Simulation summary

Q: What does rev-vdW-DF2 give for YThTeBr5 [Pm]?
A: The volume is 29.9 Å³ per atom.

Q: What does r2SCAN+U give for TiCsO2 [I-4]?
A: The volume is 19.5 Å³ per atom.

Task: estimate the r2SCAN result for Nb3TaO5 [I-4m2].
Answer: volume 12.3 Å³ per atom

Q: What does r2SCAN+D3 give for CsAgBi2S4 [Cmc21]?
A: The volume is 28.0 Å³ per atom.

Q: What does r2SCANh give for Sr2InTaO6 [R-3]?
A: The volume is 13.4 Å³ per atom.
Experiment gives Sr2InTaO6 (C2/m) a volume of 13.61 Å³/atom (diffraction).

Q: What does PBE give for PtLaCa2 [Pnma]?
A: The volume is 31.6 Å³ per atom.

Task: estimate the r2SCAN+rVV10 result for ScAgCs2I6 [Fm-3m].
Answer: volume 40.3 Å³ per atom

Q: What does r2SCAN give for YLaO2Cl2 [Pmma]?
A: The volume is 18.3 Å³ per atom.